DFT results

Formula, Symmetry, System, Method, Remark, Result, experiment
Bi2SeTe2, -, 2D slab, PBE, -, computed lowest direct band-gap energy E_dir 1.249 eV, -
MnFeCoSn, F-43m, -, PBEsol, -, formation enthalpy -0.01 eV per atom, -
Cu3Au3Sn2, P-6m2, +0.8% biaxial strain in the (10-10) plane, PBEsol, -, V/N 16.6 A^3/atom, -
orthorhombic ordered Ta0.5Nb0.5As0.5P0.5, "Imm2, No. 44", ε_biax = -1.5% in the (001) plane, r2SCAN, "doubtful: the average over energy may be far from the value at the Fermi level itself, and can even change the other way", mean density of states in a window of roughly ±0.2 eV centred on E_F 0.143 states/eV per atom, -
monoclinic RhPtCo3Al10, "Pm, No. 6", ε_biax = +1.5% in the (001) plane, PBEsol, -, mean density of states in a window of roughly ±0.4 eV centred on E_F 0.429 states/eV per atom; total energy per atom referenced to zero strain 5.068 meV atom⁻¹; mean in-plane stress σ_∥ (positive = tensile) 3.394 GPa, -
SnC2O6, C2, -, PBEsol, -, lowest optical phonon frequency at Γ (imaginary shown as negative) 83.76 cm^-1, -
L12 La3In, -, -, PET-OMat-S (machine-learned potential), -, modulus of rigidity (Hill average) 15.76 GPa; VRH-averaged elastic modulus E 41.37 GPa; C11 47.93 GPa; C12 31.19 GPa; C44 24.04 GPa; polycrystalline Poisson's ratio ν (Hill average) 0.312, -
alpha-AlAsO4, -, -, PBEsol, doubtful: it includes the strain energy of another functional's geometry, formation enthalpy -2.03 eV per atom, formation enthalpy -1431.1 kJ/mol (298.15 K)
orthorhombic HgSO4, "Pmn2_1, No. 31", -, PBEsol, -, lattice parameter a 6.564 Å; cell parameter along the b axis 4.820 Å; unit-cell parameter c 4.871 Å; crystallographic density D_x 6.393 g/cm3; mean nearest-neighbour distance 1.612 Å, "a = 6.572, b = 4.778, c = 4.812 Å (diffraction, on the paper's own axes), density 6.47 g/cm³ (orthorhombic, 298 K)"
orthorhombic PVO4, "Cmmm, No. 65", -, r2SCAN, not the ground state, net magnetization 0.33 μB/atom, -
tetragonal AlPO4, "I-4, No. 82", -, r2SCAN, -, computed lowest direct band-gap energy E_dir 6.497 eV, -
orthorhombic Ti2CuAl, "Cmmm, No. 65", at a pressure of 6 GPa, EAM (force field), -, V/N 15.2 A^3/atom, -
rhombohedral Ni3PSn2Cl, "R3m, No. 160", [11-20] axis strained uniaxially by -1%, PET-OMat-S (machine-learned potential), -, V/N 16.8 A^3/atom, -
monoclinic In6N5As, "Cm, No. 8", -, r2SCAN, -, V/N 17.4 A^3/atom, -
TiSe2, -, "2D slab, under an in-plane biaxial strain of -1.5%", PET-MAD-S 1.6 (machine-learned potential), -, lowest optical phonon frequency at Γ (imaginary shown as negative) 53.81 cm^-1, -
Ru2Pt, P63/mmc, -, PBEsol, -, V/N 13.9 A^3/atom, -